rhombohedral Li2Pt2Al3Sn [R3m] was studied in DFT (r2SCAN), where its magnetic moment per atom equals 0.00 μB per atom.

Ca3C4N2 [P1] was studied in DFT (r2SCAN), where its formation enthalpy equals -0.51 eV per atom.

Within PBE0, Rb2PoF6 [I4/m] is found to have a calculated VBM–CBM gap of 7.05 eV.

Within DFT-PBE, tetragonal PrPt2O4 [I41/a] is found to have a formation enthalpy of -1.53 eV per atom.

Cs2ZrCl6 [Fm-3m] was studied in HSEsol, where its calculated VBM–CBM gap equals 5.00 eV. In experiments on Cs2ZrCl6 (Fm-3m), the optical gap is 4.77 eV (nanostructure, UV-visible absorption onset).

Within hybrid DFT (HSE06), Ba2ZrTiO6 [P4mm] is found to have a magnetic moment per atom of 0.00 μB per atom.

tetragonal K4Os2TaNbO12 [I41/amd] was studied in r2SCAN+rVV10, where its average volume per atom equals 12.2 Å³ per atom.

Within DFT (r2SCAN), hexagonal K2NaSn3Bi3 [P63mc] (without spin polarization) is found to have an average volume per atom of 36.9 Å³ per atom.